First-principles data

InAlN2 (P3m1, trigonal)
functional: PBE
remark: without LO-TO splitting
maximum zone-center phonon frequency (no LO-TO splitting): 689 cm^-1

NbS2 (P-3m1)
functional: PBE+D3(BJ)
remark: without LO-TO splitting
maximum zone-center phonon frequency (no LO-TO splitting): 407 cm^-1
experimental value: NbS2 (3-layer polytype, R3m): highest zone-centre phonon 450 cm⁻¹ (Raman spectroscopy)

Sr2PtSO6 (C2/m, monoclinic)
functional: PBEsol
remark: without LO-TO splitting
maximum zone-center phonon frequency (no LO-TO splitting): 739 cm^-1

GeSi7 (Amm2, orthorhombic)
functional: Tersoff (force field)
remark: without LO-TO splitting
maximum zone-center phonon frequency (no LO-TO splitting): 528 cm^-1

alpha-caesium lead bromide
functional: PBEsol
remark: without LO-TO splitting
maximum zone-center phonon frequency (no LO-TO splitting): 94 cm^-1

indium monoarsenide, (110)-plane biaxial strain: +2%
functional: PBE
remark: without LO-TO splitting
maximum zone-center phonon frequency (no LO-TO splitting): 196 cm^-1
experimental value: unstrained InAs (F-43m): highest zone-centre phonon 214.8 cm⁻¹

B2 ScAl (Pm-3m, cubic)
functional: LDA
remark: without LO-TO splitting
maximum zone-center phonon frequency (no LO-TO splitting): 296 cm^-1

TaN (P63/mmc)
functional: optB86b-vdW
remark: without LO-TO splitting
maximum zone-center phonon frequency (no LO-TO splitting): 666 cm^-1

TiCoCuAl (P4mm, tetragonal)
functional: PET-OMat-S (machine-learned potential)
remark: without LO-TO splitting
maximum zone-center phonon frequency (no LO-TO splitting): 309 cm^-1

Mg2AsCl (P3m1), -1.2% biaxial strain in the (0001) plane
functional: MACE-MPA-0+D3(BJ) (machine-learned potential)
remark: without LO-TO splitting
maximum zone-center phonon frequency (no LO-TO splitting): 324 cm^-1

ScTiIr6B (F-43m, cubic)
functional: MACE-MPA-0 (machine-learned potential)
remark: without LO-TO splitting
maximum zone-center phonon frequency (no LO-TO splitting): 678 cm^-1

InScAl2O6 (P2_1/c, monoclinic), (001)-plane biaxial strain: +1%
functional: PBE
remark: without LO-TO splitting
maximum zone-center phonon frequency (no LO-TO splitting): 762 cm^-1